With MS2, we obtain for the (10-10) face of lithium-intercalated graphite (LiC6) (11.2-Å-thick slab) a WF of 5.7 eV.
With rev-vdW-DF2, we obtain for a (10-10) thin film of Ta2C (tantalum hemicarbide) (approx. thickness 11 Å, W instead of the outermost Ta) a WF of 4.3 eV.
Calculations on the B2 YRh (110) surface (12.0-Å-thick slab) with GGA-PBE yield a WF of 3.6 eV.
With GGA-PBE, we obtain for the 4H-silver (0001) surface in P63/mmc (16.5-Å-thick slab) a WF of 4.3 eV. In experiments on Ag (Fm-3m), the work function is 4.7 eV (mean of literature values).
With DFT-LDA, we obtain for the (101) surface of SrFe2As2 in I4/mmm (11.3 Å film) (remark: doubtful) a WF of 4.6 eV.
With RPBE, we obtain for a two-dimensional structure of 1T-chromium ditelluride in P-3m1 (2 layers thick) a WF of 5.0 eV.
With DFT-LDA, we obtain for a sheet of ScSbSe2Te in R3m (3 layers) (remark: doubtful) a WF of 5.8 eV.
With GGA-PBEsol, we obtain for the tetragonal diiron boride (101) surface (8.0-Å-thick slab) a WF of 4.4 eV. When Fe2B (I4/mcm) is measured, the work function is 3.3 eV.
Calculations on the MnNbC2 (10-10) surface in P63/mmc (7.3-Å-thick slab) with r²SCAN (remark: doubtful) yield a WF of 4.5 eV.
With DFT-LDA, we obtain for a two-dimensional structure of MoReS4 in Pmma (2 layers thick) a WF of 4.7 eV.
Calculations on the CuRu3 (111) surface in Pm-3m (4.3-Å-thick slab) with r²SCAN (remark: doubtful) yield a WF of 5.2 eV.
Calculations on a sheet of ZrTe2 in P-3m1 (2 layers) with PBE+rVV10L yield a WF of 4.9 eV.
Calculations on a sheet of MoSeTe in R3m (4 layers) with PBE+D3(BJ) (remark: doubtful) yield a WF of 5.4 eV.
With SCAN, we obtain for the hcp cadmium (0001) surface in P63/mmc (15.9-Å-thick slab) (remark: doubtful: the k-mesh, or the interpolation on it, may be too coarse) a WF of 4.0 eV. Experiment gives Cd (hexagonal close-packed, P63/mmc) a work function of 4.07 eV (photoelectric).
With revPBE, we obtain for the (0001) surface of NiSi2 in P-3m1 (15.9 Å film) a WF of 5.3 eV. Measurements on NiSi2 (Fm-3m) find a work function of 5.03 eV.
With GGA-PBE, we obtain for the (11-20) face of GeC (germanium carbide) in R-3m (6.5-Å-thick slab) a WF of 4.6 eV.
With GGA-PBEsol, we obtain for the rock salt tantalum carbide (001) surface (4.5-Å-thick slab) a WF of 3.5 eV. Experiment gives it a work function of 4.3 eV ((001) face, experiment quoted from Aizawa).
With WC, we obtain for a sheet of WTiTeSe3 (remark: doubtful) a WF of 5.2 eV.
Calculations on the (110) face of ThSi2 (thorium disilicide) in I41/amd (7.2-Å-thick slab) with DFT-LDA yield a WF of 4.0 eV.
Calculations on the (111) face of W (tungsten) (14.6-Å-thick slab) with r2SCAN+rVV10 yield a WF of 4.4 eV. When the (111) surface of W (Im-3m) is measured, the work function is 4.3 eV (single crystal, (111) face, thermionic emission).
With GGA-PBEsol, we obtain for the NbMoAs4 (100) surface in C2/m (4.2-Å-thick slab) a WF of 4.3 eV.
With r²SCAN, we obtain for the Zr2NbCN2 (010) surface in Imm2 (9.1-Å-thick slab) a WF of 2.6 eV.
With GGA-PBEsol, we obtain for the (001) face of MnAs (manganese arsenide) in Pnma (6.0-Å-thick slab) a WF of 4.9 eV.
Calculations on the HfTaB2 (110) surface in P4/mmm (4.7-Å-thick slab) with DFT-LDA yield a WF of 4.9 eV.
Calculations on the zinc blende boron phosphide (110) surface in F-43m (4.8-Å-thick slab) with SCAN yield a WF of 6.1 eV.
With DFT-LDA, we obtain for the (010) surface of PtCuSn2 in Pnnm (3.5 Å film) a WF of 4.6 eV.
Calculations on the FeB-type titanium monosilicide (001) surface (7.4-Å-thick slab) with DFT-LDA yield a WF of 4.3 eV.
With GGA-PBE, we obtain for the CsCl-type ruthenium monosilicide (110) surface (10.4-Å-thick slab) a WF of 4.9 eV.
Calculations on the (110) face of MoB4 (molybdenum tetraboride) in Immm (7.6-Å-thick slab) with revPBE yield a WF of 4.9 eV.
With r²SCAN, we obtain for the CaPd2Ge2 (100) surface in I4/mmm (4.3-Å-thick slab) a WF of 4.0 eV.
With GGA-PBEsol, we obtain for the Hf4ZrC5 (100) surface in C2/m (18.9-Å-thick slab) a WF of 3.9 eV.
Calculations on the (110) surface of marcasite FeTe2 in Pnnm (11.9 Å film) with DFT-LDA (remark: doubtful) yield a WF of 5.0 eV.